Ca3HfSi2O9 (P21/c): theory against experiment

Volume. Calculations give 12.96 Å³/atom with DFT-r2SCAN. Measurements give 12.97 Å³/atom (diffraction).